## V₂BiNaO₈ (#12)
r²SCAN+U results
volume: 15 Å³/atom

## Pt6CuGe (Fm-3m)
r2SCAN meta-GGA results
volume: 15 Å³/atom

## Al₂SbAs (#31)
r²SCAN+rVV10 results
volume: 26 Å³/atom

## tetragonal NbKO₃
HSE06 hybrid DFT results
volume: 13 Å³/atom
experiment: volume = 12.98 Å³/atom (diffraction)

## RuZn3 (Pm-3m)
r2SCAN meta-GGA results
volume: 13 Å³/atom
experiment: RuZn3 (I4/mmm): volume = 13.80 Å³/atom (293 K, diffraction)

## Er₂O₂CN₂ (#164)
r2SCAN meta-GGA results
volume: 13 Å³/atom

## IrPtSrKO₆ (#11)
r2SCAN meta-GGA results
volume: 15 Å³/atom

## Hf₂CI₂ (#164)
r²SCAN+rVV10 results
volume: 22 Å³/atom